Calculated properties

[r2SCAN+rVV10] Sr4Al6O13 in I-43m: formation energy = -3.29 eV per atom
[HSE06] scheelite-type strontium tungstate: formation energy = -2.69 eV per atom; vs measured: formation enthalpy = -1639 kJ/mol, or -2.832 eV/atom (298 K, Barin's thermochemical tables)
[r2SCAN+rVV10] AgHg2AsBr2 in I-42d: formation energy = -0.30 eV per atom
[r2SCAN+rVV10] Cs2Br3Cl3 in R3m: formation energy = -1.27 eV per atom
[r2SCAN] VCo in Pm-3m: formation energy = -0.15 eV per atom
[r2SCAN] CsZnAlS3 in Amm2: formation energy = -1.31 eV per atom
[r2SCAN+rVV10] LiSr2MnH6 in P-3m1: formation energy = -0.49 eV per atom
[r2SCAN+rVV10] Hg5Sn2F12 in P-1: formation energy = -2.02 eV per atom
[r2SCAN+rVV10] GeCl2 in P-3m1: formation energy = -0.87 eV per atom
[r2SCAN+rVV10] Rh3InPb2 in P63/mmc: formation energy = -0.23 eV per atom
[r2SCAN] LiY3SiSe6S in P63: formation energy = -1.71 eV per atom
[HSE06+D3] LaYCCl2 in P3m1: formation energy = -1.67 eV per atom
[PBEsol] SrNi2As2 in I4/mmm: formation energy = -0.70 eV per atom
[r2SCAN+rVV10] scheelite-type silver perrhenate: formation energy = -1.43 eV per atom; vs measured: formation enthalpy = -736.38 kJ/mol
[r2SCAN] LuRhF6 in R-3: formation energy = -3.05 eV per atom
[r2SCAN+rVV10] potassium tetraiodopalladate in P4/mmm: formation energy = -1.05 eV per atom